Simulation summary

compound & symmetry & system & theory & result & lab value \\
\hline
In2SnTe & I-42d & - & r2SCAN+rVV10 & theoretical least direct gap 0.09 eV & - \\
NbPO5 & P42/m & - & r²SCAN & volume 10.6 Å³/atom & NbPO5 (P4/n): volume = 11.97 Å³/atom (298 K, diffraction) \\
Mn3IrB & Pm-3m & - & r²SCAN & largest atomic moment 2.98 μB; magnetisation 0.00 T; size of the spin polarisation at Fermi level 0.00 %; lead of parallel spins over the best other order -136 meV per magnetic atom & - \\
SbI5Cl4 & P1 & - & optB86b-vdW & volume 36.0 Å³/atom & - \\
phosphorus(V) nitride & P21/c & - & HSE & theoretical band gap 4.33 eV & P3N5 (amorphous): optical gap = 5.1 eV (film, approximate value) \\
BaTi(BO3)2 & R-3c & - & r2SCAN+rVV10 & formation energy -3.10 eV/atom & - \\
In7Si2 & Cmce & - & r²SCAN & density 6.26 g/cm³; cohesive energy 2.86 eV/atom; states at Fermi level 0.37 per eV per atom & - \\
AgMg2F6 & P42/mnm & - & HSE & theoretical least direct gap 2.59 eV & - \\
Cu5AgP2 & R3m & - & r2SCAN+rVV10 & magnetic moment 0.00 μB/atom & - \\
Sr3Lu2Fe2Nb2As2N6S & Immm & - & r²SCAN & largest atomic moment 2.96 μB; magnetisation 0.00 T; size of the spin polarisation at Fermi level 0.00 %; lead of parallel spins over the best other order -306 meV per magnetic atom & - \\
CdBr2Cl3 & P1 & spin-unpolarized & r2SCAN+rVV10 & formation energy -0.71 eV/atom & - \\
CsCr2F6 & Imma & - & r²SCAN & density 4.06 g/cm³; energy above competing phases 6 meV/atom; cohesive energy 4.47 eV/atom & - \\